Computed values

HSE06 gives cubic lead scandium tantalate in No. 225 a calculated band gap of 3.6 eV. DD-r²SCANH with spin-orbit coupling gives Nb2O2(Se2O5)(SeO3)2 in No. 1 a calculated band gap of 4.7 eV. r2SCAN predicts that TiCo3Ga2 in P-3m1 has a calculated band gap of 0.0 eV. HSE06 gives Sr4Zr3TiO12 in P4/mmm a calculated band gap of 3.4 eV. PBEsol predicts that eta-carbide-type Zr4Pd2O has a calculated band gap of 0.0 eV. In experiments on it, the band gap is 0 eV (metallic, no gap). r2SCAN predicts that Ag2GeTeS2 in No. 36 has a calculated band gap of 0.8 eV. HSE06 predicts that Mg3CdS4 in No. 31 has a calculated band gap of 3.9 eV. HSE06 gives rocksalt strontium telluride in No. 225 a calculated band gap of 2.4 eV. Experimentally, it has a smallest direct gap of 3.6 eV (optical spectroscopy).